CoFe4Zr5 (space group P4/mmm, No. 123), (110) slab, 6.6 Å slab by DFT (r2SCAN) => maximum site-projected spin moment 2.567 Bohr magnetons
Sb2Ga2STe4Se (space group Cm, No. 8) by PET-MAD-S 1.6 (machine-learned potential) (remark: doubtful: it includes the strain energy of another functional's geometry) => enthalpy of mixing ΔH_mix from the Cm end members Sb2Ga2SSe5 and Sb2Ga2STe5 1.284 meV atom⁻¹
InAu3Pd (space group C2/c, No. 15), mercury substituting for indium (Hg_In), 1 of 6 replaced by r²SCAN+SOC (remark: doubtful: it includes the strain energy of another functional's geometry) => substitutional energy 0.8 eV
skutterudite Pt4LaGe12, neutral germanium antisite on the platinum site (Ge_Pt), 34-atom supercell by DFT (r2SCAN) => average nearest-neighbor outward relaxation at the defect site 0.119 angstrom, displacement d_max of the most displaced host atom 0.123 angstrom
VPd3 (space group Pm-3m) by DFT-PBEsol => N(E) within ~0.4 eV of E_F 1.006 states/eV per atom, spin polarization around the Fermi energy 73.45 %, maximum site-projected spin moment 1.217 Bohr magnetons
hexagonal YH3O3 (space group P63/m), (10-10) surface, 10.8 Å film by DFT (LDA) (remark: doubtful: the cell isn't fully relaxed) => EA 1.8 eV
LaCrSe3 (space group Pnma), (010) surface, 7.9 Å film by hybrid DFT (HSE06) => maximum site-projected spin moment 3.097 Bohr magnetons
AlHg2LiSe4 (space group I-4, No. 82), neutral mercury antisite on the lithium site (Hg_Li), 40-atom host supercell, chemical potentials taken from the elemental phases by TM (remark: doubtful: it includes the strain energy of another functional's geometry) => defect formation energy 2.8 eV
double perovskite MgBa2TeO6, tungsten substituting for tellurium (W_Te), 1 of 4 replaced by evGW@r²SCAN => calculated largest eigenvalue gap in the neighborhood of the Fermi level 5.491 eV, calculated HOMO-LUMO gap 5.491 eV
Mn2VNb (space group P4/mmm, No. 123) by DFT-PBEsol => ΔE_f -0.2 eV per atom
MgHf4Zn (space group P4/mmm) by r²SCAN+rVV10 => volume per atom 21 Å^3/atom
Ni3Pt (space group R-3m, No. 166), (10-10) slab, 4.5 Å slab by hybrid DFT (HSE06) (remark: doubtful: it includes the strain energy of another functional's geometry) => surface energy per unit area 1.8 J m-2
SnCoNa2O4 (space group P2/m, No. 10), nitrogen substituting for oxygen (N_O) (3-fold site), 1 of 16 replaced by r²SCAN+rVV10 => total spin moment per cell 13 Bohr magnetons, maximum site-projected spin moment 2.727 Bohr magnetons
LiRb2As (space group Cmcm, No. 63), (010) slab, 12.3 Å slab by rMS-RPBEl (remark: doubtful: it includes the strain energy of another functional's geometry) => surface energy per unit area 0.5 J m-2
InPt5, slab model of the (010) surface, ~8 Å slab cut parallel to {110} of the cubic parent structure, with Rh occupying the outermost Pt sites by DFT (r2SCAN) (remark: doubtful) => magnetic moment per atom 0.4 Bohr magnetons per atom
ordered Hf0.5Ti0.5Al2 (space group F-43m, No. 216), neutral titanium antisite on the hafnium site (Ti_Hf), 48-atom host supercell, chemical potentials taken from the elemental phases by MACE-MPA-0 (machine-learned potential) => defect formation energy 0.4 eV
ordered TlTe0.5S1.5 (space group Pnma, No. 62), lead substituting for thallium (Pb_Tl), 1 of 8 replaced by DFT-PBEsol => lattice constant a 7.915 angstrom, cell length b 13.17 angstrom, unit-cell edge length c 5.998 angstrom, avg. dopant–NN distance (6 neighbors) 3.048 angstrom, volume change per atom 0.259 %
MgZn2Se2Te (space group Cm), (010) surface, 4.2 Å film by DFT-PBEsol => E_vac − E_VBM 5.8 eV
ordered Mg0.6Hg0.4Se (space group I-4m2, No. 119), (100) slab, 8.5 Å slab by DFT-PBEsol => surface energy per unit area 0.4 J m-2
hafnium germanate (space group P21/c, No. 14) by DFT (r2SCAN) => volume per atom 11 Å^3/atom [experiment: HfGeO4 (I41/a): volume = 10.34 Å³/atom (diffraction)]
Pb3Ca2As3O12Br (space group P63/m, No. 176) by DFT-PBEsol => average electron effective mass 0.97 mₑ
Ta2HfN (space group P4/nmm, No. 129), tin substituting for hafnium (Sn_Hf), 1 of 8 replaced by PET-OMat-S (machine-learned potential) => substitutional energy 5.0 eV
SnPb4Se2Te3 (space group Cm, No. 8), (010) slab, 6.7 Å slab by hybrid DFT (HSE06) (remark: doubtful: two programs disagree under PBEsol) => calculated minimum direct band gap 1.145 eV
SnGeIn4Se8 (space group R3m) by optB88-vdW => N(E) within ~0.4 eV of E_F 0.261 states/eV per atom
AlGaZnSe3Te (space group P1, No. 1) by hybrid DFT (HSE06) => calculated largest eigenvalue gap in the neighborhood of the Fermi level 2.562 eV, calculated HOMO-LUMO gap 2.562 eV
IrRuO4 (space group Cmmm, No. 65), neutral interstitial carbon (C_i), 24-atom host supercell, chemical potentials taken from the elemental phases by SevenNet-l3i5 (machine-learned potential) => defect formation energy 2.7 eV
NaLi2Rh3S6 (space group R-3) by PET-OMat-S (machine-learned potential) => volume per atom 17 Å^3/atom
Pb2HgBr4 (space group C2/m, No. 12), (110) slab, 4.2 Å slab by HSEsol => E_vac − E_VBM 6.9 eV
BiCa2As (space group P4/mmm, No. 123), (110) slab, 12.5 Å slab by DFT (r2SCAN) => workfunction 3.6 eV
SnTlTi6C2 (space group Fm-3m, No. 225) by rSCAN (remark: doubtful: it includes the strain energy of another functional's geometry) => enthalpy of mixing ΔH_mix from the Pm-3m end members Ti3SnC and Ti3TlC -9.716 meV atom⁻¹
Li4Rb3CsSi2O8 (space group P1, No. 1) by DFT (r2SCAN) => mass density 3.812 g cm⁻³, mean NN distance 1.978 angstrom, lattice constant a 5.495 angstrom, cell length b 5.686 angstrom, unit-cell edge length c 8.742 angstrom, average distance between Rb and its 5 nearest neighbours 2.947 angstrom
Sn2InAg3 (space group Cmcm, No. 63), (010) slab, 12.8 Å slab by DFT (r2SCAN) => mean NN distance 2.850 angstrom, slab thickness d between the centres of the outermost atoms 12.39 angstrom, shortest interatomic distance d_min 2.792 angstrom